Calculations on gadolinium gallium garnet (Gd₃Ga₅O₁₂) with LDA yield a longitudinal speed of sound of 6.34 km/s, a transverse speed of sound of 3.41 km/s and a Debye temperature of 503 K. Experiment gives it a longitudinal speed of sound of 6.4 km/s (garnet, single crystal, 293 K, Hill average of single-crystal constants, adiabatic, ultrasonic pulse), a transverse speed of sound of 3.529 km/s (garnet, single crystal, 298 K, Hill average of single-crystal constants, adiabatic, ultrasonic pulse) and a Debye temperature of 515 K (garnet, from elastic constants).

With BEEF-vdW, we obtain for sodium nitrite (NaNO₂) [Imm2, No. 44] an elastic constant C33 of 58.9 GPa, an elastic constant C44 of 13.3 GPa and an elastic constant C66 of 9.7 GPa.

With HSE06+D3, we obtain for monoclinic copper(II) fluoride a spin moment of Cu of 0.82 μB. Experimentally, it has an ordered moment of 0.75 μB (monoclinic distorted rutile, for Cu, neutron powder diffraction).

Calculations on ScF3 [Pm-3m] with PBEsol (remark: of the electrons alone, at long wavelengths) yield a refractive index of 1.50 and a birefringence of 0.000. Measurements on it find a refractive index of 1.401 (at 589 nm, only one index listed).

With SCAN, we obtain for rock-salt SrSe [Fm-3m] a volume of 30 Å³ per atom. In the lab, it shows a volume of 30.23 Å³/atom (diffraction).

With RPBE, we obtain for W₁₀O₂₉ [P2/m, No. 10] a formation energy of -2.0 eV per atom. As measured, W10O29 (P2/m) has a formation enthalpy of -16200 kJ/mol for W20O58 (monoclinic).

With r²SCAN+rVV10, we obtain for pyrite-type platinum diantimonide a volume of 23 Å³ per atom. Experiment gives it a volume of 22.28 Å³/atom (diffraction).

With HSEsol, we obtain for neodymium hexaboride (NdB₆) [Pm-3m, No. 221] an elastic constant C33 of 502 GPa, an elastic constant C44 of 70.9 GPa and an elastic constant C66 of 70.9 GPa. As measured, it has a C44 of 59 GPa (single crystal, 200 K, ultrasonic).